DFT results

Q: What does DFT-PBE give for WMo (space group Cmmm)?
A: The mass density is 14.52 g/cm³, the mean distance to the closest neighbouring atom is 2.749 angstrom, the lattice constant a is 3.170 angstrom, the b lattice parameter is 4.492 angstrom, the lattice parameter c is 4.492 angstrom and the minimum distance from W to any other atom is 2.749 angstrom.

As measured, CuSbS2 (chalcostibite, Pnma) has a density of 4.95 g/cm³ (natural mineral).
Q: What does DFT-PBE give for copper antimony disulfide (space group C2/m)?
A: The mass density is 5.357 g/cm³, the mean distance to the closest neighbouring atom is 2.563 angstrom, the lattice constant a is 6.827 angstrom, the b lattice parameter is 3.768 angstrom, the lattice parameter c is 6.548 angstrom and the conventional unit cell angle β is 113.4 °.

Task: estimate the DFT-PBEsol result for ZrGeN₂ (space group P4/mmm).
Answer: mass density 6.734 g/cm³, mean distance to the closest neighbouring atom 2.266 angstrom, lattice constant a 3.205 angstrom, lattice parameter c 4.606 angstrom and mean bond length between the Ge site and its 6 nearest neighbours 2.278 angstrom

As measured, Cs2PtI6 (Fm-3m) has a = 11.37 Å (powder).
Q: What does DFT-PBE give for vacancy-ordered double perovskite cesium hexaiodoplatinate?
A: The mass density is 4.970 g/cm³, the mean distance to the closest neighbouring atom is 3.042 angstrom, the lattice constant a is 11.78 angstrom and the mean bond length between the Pt site and its 6 nearest neighbours is 2.720 angstrom.

Task: estimate the DFT-PBE result for TaNbSe5 (space group Pm).
Answer: mass density 4.681 g/cm³, mean distance to the closest neighbouring atom 2.458 angstrom, lattice constant a 7.291 angstrom, b lattice parameter 4.116 angstrom, lattice parameter c 7.990 angstrom and conventional unit cell angle β 98.34 °

Q: What does DFT (r2SCAN) give for Y2AlN3 (space group C2/m)?
A: The mass density is 5.250 g/cm³, the mean distance to the closest neighbouring atom is 2.174 angstrom, the lattice constant a is 10.47 angstrom, the b lattice parameter is 4.735 angstrom, the lattice parameter c is 6.621 angstrom and the conventional unit cell angle β is 108.0 °.

Q: What does DFT (r2SCAN) give for Ba₂ZrNbO₆ (space group P4/mmm)?
A: The mass density is 6.431 g/cm³, the mean distance to the closest neighbouring atom is 2.227 angstrom, the lattice constant a is 5.872 angstrom, the lattice parameter c is 4.155 angstrom and the mean bond length between the Ba site and its 12 nearest neighbours is 2.937 angstrom.

Q: What does DFT (r2SCAN) give for HfTi₂TaO₈ (space group Pm)?
A: The mass density is 7.075 g/cm³, the mean distance to the closest neighbouring atom is 1.979 angstrom, the lattice constant a is 4.710 angstrom, the b lattice parameter is 3.078 angstrom, the lattice parameter c is 9.442 angstrom and the conventional unit cell angle β is 90.61 °.

As measured, Ti (P63/mmc) has a density of 4.5 g/cm³ (wire). As measured, Ti (fcc, Fm-3m) has a = 4.02 Å (film, nanostructure, nanocrystalline, initial growth stage, ion-beam sputtered).
Task: estimate the DFT-PBEsol result for fcc titanium.
Answer: mass density 4.792 g/cm³, mean distance to the closest neighbouring atom 2.863 angstrom, lattice constant a 4.048 angstrom and mean bond length between the Ti site and its 12 nearest neighbours 2.863 angstrom

When TiGe (orthorhombic, Pmm2) is measured, the density is 5.86 g/cm³.
Q: What does DFT (r2SCAN) give for TiGe (space group F4̄3m)?
A: The mass density is 4.054 g/cm³, the mean distance to the closest neighbouring atom is 2.521 angstrom, the lattice constant a is 5.823 angstrom and the mean bond length between the Ti site and its 4 nearest neighbours is 2.521 angstrom.

In experiments on PdCoO2 (R-3m), a = 2.83, c = 17.745 Å (3R delafossite, powder X-ray diffraction).
Task: estimate the DFT-PBE result for delafossite PdCoO2 (space group R-3m).
Answer: mass density 7.770 g/cm³, mean distance to the closest neighbouring atom 1.937 angstrom and lattice constant a 2.861 angstrom

Q: What does DFT (LDA) give for In4PAsSb2 (space group Ama2)?
A: The mass density is 5.648 g/cm³, the mean distance to the closest neighbouring atom is 2.607 angstrom, the lattice constant a is 8.777 angstrom, the b lattice parameter is 8.780 angstrom and the lattice parameter c is 12.34 angstrom.

Task: estimate the DFT-PBEsol result for W₂HfSnTe₈ (space group C2/m).
Answer: mass density 8.149 g/cm³, mean distance to the closest neighbouring atom 2.756 angstrom, lattice constant a 12.93 angstrom, b lattice parameter 7.293 angstrom, lattice parameter c 8.532 angstrom and conventional unit cell angle β 121.4 °

Task: estimate the DFT-PBE result for Cd2Bi (space group P6/mmm).
Answer: mass density 8.906 g/cm³, mean distance to the closest neighbouring atom 3.092 angstrom, lattice constant a 5.052 angstrom, lattice parameter c 3.659 angstrom and mean bond length between the Cd site and its 11 nearest neighbours 3.339 angstrom

Q: What does DFT-PBE give for NiCr₂Se₄ (space group Fd3̄m) (+0.75% uniaxial strain along [001]) (remark: doubtful)?
A: The mass density is 5.806 g/cm³, the mean distance to the closest neighbouring atom is 2.386 angstrom, the minimum first-shell coordination distance d_min of Ni is 2.333 angstrom, the d_max from Ni to its first coordination shell is 2.333 angstrom and the strain averaged over the two transverse directions is -0.280 %.

Task: estimate the DFT-PBEsol result for strontium thiogallate (space group Cccm).
Answer: mass density 3.633 g/cm³, mean distance to the closest neighbouring atom 2.405 angstrom, lattice constant a 6.019 angstrom, b lattice parameter 10.35 angstrom, lattice parameter c 10.43 angstrom and mean bond length between the Sr site and its 8 nearest neighbours 3.091 angstrom

Task: estimate the DFT-PBEsol result for ordered Ga₀.₈₇₅Al₀.₁₂₅Sb (space group P4̄m2).
Answer: mass density 5.402 g/cm³, mean distance to the closest neighbouring atom 2.648 angstrom, lattice constant a 4.329 angstrom, lattice parameter c 24.42 angstrom and mean bond length between the Sb site and its 4 nearest neighbours 2.649 angstrom

Experimentally, unstrained Pt (native platinum, Fm-3m) has a density of 21.5 g/cm³.
Task: estimate the DFT-PBEsol result for face-centered cubic platinum (+0.8% biaxial strain in the (001) plane).
Answer: mass density 21.44 g/cm³, mean distance to the closest neighbouring atom 2.767 angstrom, minimum first-shell coordination distance d_min of Pt 2.767 angstrom, d_max from Pt to its first coordination shell 2.793 angstrom and (001) out-of-plane strain -1.115 %

Q: What does DFT-PBEsol give for TiSnO4 (space group R-3m)?
A: The mass density is 6.339 g/cm³, the mean distance to the closest neighbouring atom is 2.117 angstrom, the lattice constant a is 3.427 angstrom, the lattice parameter c is 17.82 angstrom and the mean bond length between the Ti site and its 8 nearest neighbours is 2.108 angstrom.

Task: estimate the DFT-PBEsol result for BaCaAsI (space group Pmm2).
Answer: mass density 3.408 g/cm³, mean distance to the closest neighbouring atom 2.955 angstrom, lattice constant a 4.872 angstrom, b lattice parameter 5.008 angstrom, lattice parameter c 7.573 angstrom and mean bond length between the As site and its 4 nearest neighbours 2.916 angstrom

Q: What does DFT-PBEsol give for HfTaN₂ (space group P6̄m2)?
A: The mass density is 14.51 g/cm³, the mean distance to the closest neighbouring atom is 2.228 angstrom, the lattice constant a is 2.984 angstrom, the lattice parameter c is 5.752 angstrom and the mean bond length between the Ta site and its 6 nearest neighbours is 2.212 angstrom.

Task: estimate the DFT-PBE result for Mg₂CuZnO₄ (space group Amm2).
Answer: mass density 3.942 g/cm³, mean distance to the closest neighbouring atom 1.958 angstrom, lattice constant a 3.302 angstrom, b lattice parameter 7.879 angstrom, lattice parameter c 7.822 angstrom and mean bond length between the Cu site and its 4 nearest neighbours 2.005 angstrom

Q: What does DFT-PBEsol give for ordered Ge₀.₇₅Si₀.₂₅O₂ (space group P2/m)?
A: The mass density is 5.734 g/cm³, the mean distance to the closest neighbouring atom is 1.840 angstrom, the lattice constant a is 4.364 angstrom, the b lattice parameter is 2.836 angstrom, the lattice parameter c is 8.750 angstrom and the conventional unit cell angle β is 90.36 °.

Q: What does DFT (LDA) give for RbLiPb2Cl6 (space group P4/mmm)?
A: The mass density is 3.594 g/cm³, the mean distance to the closest neighbouring atom is 2.972 angstrom, the lattice constant a is 5.493 angstrom, the lattice parameter c is 11.02 angstrom and the mean bond length between the Rb site and its 12 nearest neighbours is 3.913 angstrom.

Q: What does DFT-PBE give for Ag₃Li₃Sn₂ (space group Pmm2)?
A: The mass density is 6.576 g/cm³, the mean distance to the closest neighbouring atom is 2.886 angstrom, the lattice constant a is 4.772 angstrom, the b lattice parameter is 6.120 angstrom, the lattice parameter c is 5.030 angstrom and the mean bond length between the Li site and its 10 nearest neighbours is 2.935 angstrom.

Experiment gives SnTe (β, cubic, Fm-3m) a density of 6.445 g/cm³.
Task: estimate the DFT (r2SCAN) result for tin(II) telluride (space group P6₃/mmc) (started as wurtzite).
Answer: mass density 5.065 g/cm³, mean distance to the closest neighbouring atom 3.111 angstrom, lattice constant a 5.388 angstrom, lattice parameter c 6.423 angstrom and minimum distance from Sn to any other atom 3.111 angstrom

In experiments on TiC (P63/mmc), a = 3.06 Å (hexagonal martensite, deformation-induced martensite). In experiments on TiC (Fm-3m), the density is 4.94 g/cm³ (theoretical density).
Task: estimate the DFT-PBE result for titanium monocarbide (space group P6₃/mmc).
Answer: mass density 4.095 g/cm³, mean distance to the closest neighbouring atom 2.087 angstrom, lattice constant a 3.614 angstrom, lattice parameter c 4.292 angstrom and mean bond length between the Ti site and its 4 nearest neighbours 2.102 angstrom

Experiment gives CoGe (Ni3Sn4 type, C2/m) a density of 8.24 g/cm³ (pycnometric).
Q: What does DFT-PBEsol give for cobalt monogermanide (space group F4̄3m)?
A: The mass density is 6.215 g/cm³, the mean distance to the closest neighbouring atom is 2.252 angstrom, the lattice constant a is 5.200 angstrom and the minimum distance from Co to any other atom is 2.252 angstrom.

Q: What does DFT-PBE give for AgCuBi2 (space group Immm)?
A: The mass density is 9.857 g/cm³, the mean distance to the closest neighbouring atom is 2.765 angstrom, the lattice constant a is 3.413 angstrom, the b lattice parameter is 4.300 angstrom, the lattice parameter c is 13.53 angstrom and the mean bond length between the Cu site and its 4 nearest neighbours is 2.745 angstrom.

Q: What does DFT (r2SCAN) give for In₃AsSb₂ (space group I4̄m2)?
A: The mass density is 5.573 g/cm³, the mean distance to the closest neighbouring atom is 2.756 angstrom, the lattice constant a is 4.538 angstrom, the lattice parameter c is 19.18 angstrom and the mean bond length between the In site and its 4 nearest neighbours is 2.777 angstrom.

Q: What does PBE+D3(BJ) give for AuGaCl4 (space group C2/m)?
A: The mass density is 4.796 g/cm³, the mean distance to the closest neighbouring atom is 2.435 angstrom, the lattice constant a is 11.68 angstrom, the b lattice parameter is 3.560 angstrom, the lattice parameter c is 6.960 angstrom and the conventional unit cell angle β is 102.3 °.

Task: estimate the DFT-PBE result for BiTaSe₄ (space group Cm).
Answer: mass density 6.699 g/cm³, mean distance to the closest neighbouring atom 2.636 angstrom, lattice constant a 14.04 angstrom, b lattice parameter 3.657 angstrom, lattice parameter c 6.881 angstrom and conventional unit cell angle β 97.98 °